Calculations on Rb2PtI6 (space group Fm-3m) with HSE06 yield a computed least direct gap of 1.05 eV. As measured, it has a band gap of 1.33 eV (powder).
Calculations on L10 CrPt with PBE yield a volume of 14.2 Å³/atom.
Calculations on tetragonal CsTlI₄ (space group I4̄) with PBE yield a volume of 55.3 Å³/atom.
Calculations on Ba3Cd2O3Se2 (space group R3m) with r2SCAN+rVV10 yield a magnetic moment of 0.00 μB/atom.